Computed values

Experiment gives unstrained CdTe (F-43m) a highest zone-centre phonon of 141 cm⁻¹ (Raman scattering). Within PET-OMat-S+D3(BJ) (machine-learned potential), cadmium telluride (+1.2% uniaxial strain along [001]) (remark: without LO-TO splitting) is found to have a maximum zone-center phonon frequency (no LO-TO splitting) of 141 1/cm.